Fe1 Mg3 Sc2 in P4/mmm was studied in HSE06, where its volume equals 20.4 Å³/atom. Within PBEsol, SrCaSn2O6 in Amm2 is found to have a shear modulus (Hill average) of 71.29 GPa, a Young's modulus (Hill average) of 182.1 GPa, a highest zone-centre vibration of the computed cell of 662.0 cm⁻¹, an energy of mixing from CaSnO3 and SrSnO3 in the Cmcm structure of 5.026 meV/atom, a Poisson's ratio (Hill average) of 0.277 and a longitudinal speed of sound in a polycrystal of 6.186 km/s. Within r2SCAN+D3(BJ), Au2 V5 Zr1 in P4̄m2 is found to have a density of states within about 0.4 eV of the Fermi level of 1.225 states/eV per atom and an energy of mixing from V3Au and Zr3Au in the Pm-3n structure of 75.20 meV/atom. Within PBEsol, C2 N3 Nb5 in P6̄m2 is found to have a density of states within about 0.2 eV of the Fermi level of 0.436 states/eV per atom, a shear modulus (Hill average) of 189.4 GPa, a Young's modulus (Hill average) of 473.4 GPa, an elastic constant C11 of 556.0 GPa, an elastic constant C12 of 207.1 GPa and an elastic constant C13 of 129.6 GPa. Cd1 Cu2 I4 in I4̄2m was studied in PET-MAD-S 1.6 (machine-learned potential) (remark: without LO-TO splitting), where its highest zone-center phonon equals 148 cm-1. Within HSE06, Ag4 S3 Te1 Ti1 in Cm is found to have a calculated band gap of 2.02 eV. Within PBEsol, VFe4AlSi2 in R-3m (-0.75% biaxial strain in the (10-10) plane) (remark: without LO-TO splitting) is found to have a highest zone-center phonon of 401 cm-1. Within r2SCAN, Te1 Zn1 in P6₄22 is found to have a volume of 25.9 Å³/atom. Experimentally, Te1 Zn1 (F-43m) has a volume of 28.08 Å³/atom (diffraction). Al7 As3 P2 Sb2 in R3m was studied in PBEsol+D3(BJ) (remark: doubtful: the gap is so narrow that the bands may be inverted), where its hole mass (harmonic mean over directions) equals 0.292 m_e. ZrMoSi in P-62m was studied in r2SCAN, where its formation energy equals -0.67 eV/atom. Bi1 Ru1 Ta1 in F4̄3m was studied in r2SCAN, where its density equals 13.22 g/cm³, its mean distance to the nearest neighbour equals 2.716 Å, its lattice constant a equals 6.272 Å and its mean distance from the Bi site to its 4 nearest neighbours equals 2.716 Å. Within LDA (VWN), Ga2 Si1 in C2/m (remark: doubtful) is found to have a mean Fermi velocity of 12.29 10⁵ m/s. Within PET-OMat-S (machine-learned potential), Be1 Cd3 S1 Te3 in R3m is found to have a formation energy of -0.42 eV/atom. Within r2SCAN+D3(BJ), Nb3 O10 V1 in Pm is found to have a formation energy of -2.70 eV/atom. Within LDA, MgAg2SnS4 in I-4 is found to have a calculated band gap of 0.62 eV. stannite Cu₂CdSiTe₄ was studied in SCAN+rVV10, where its volume equals 27.3 Å³/atom. Ge3 Ni1 Sr1 in I4mm was studied in PET-OMat-S (machine-learned potential), where its bulk modulus equals 73 GPa. Within GFN1-xTB (tight binding), Ge2 Si3 Sn1 in I4̄m2 (remark: without LO-TO splitting) is found to have a highest zone-center phonon of 418 cm-1. Cu4O3 in I41/amd was studied in LDA, where its magnetic moment equals 0.08 μB/atom. Sc2Al3 in P4/m was studied in r2SCAN, where its formation energy equals -0.46 eV/atom. O3 Si2 in P2₁/c was studied in MACE-MPA-0 (machine-learned potential), where its formation energy equals -2.18 eV/atom. Within HSE06, Ge1 La1 Ni4 in Cmmm is found to have a volume of 14.5 Å³/atom. H2 Pd1 Rb2 in I4/mmm (at the lattice parameters of Cs₂PdH₂) was studied in sX-LDA, where its calculated smallest direct gap equals 1.847 eV. Within PBEsol, Bi1 Ga1 O6 W1 in P312 (remark: doubtful: two programs disagree under PBEsol) is found to have a lowest optical phonon at the zone centre (negative if imaginary) of -58.25 cm⁻¹.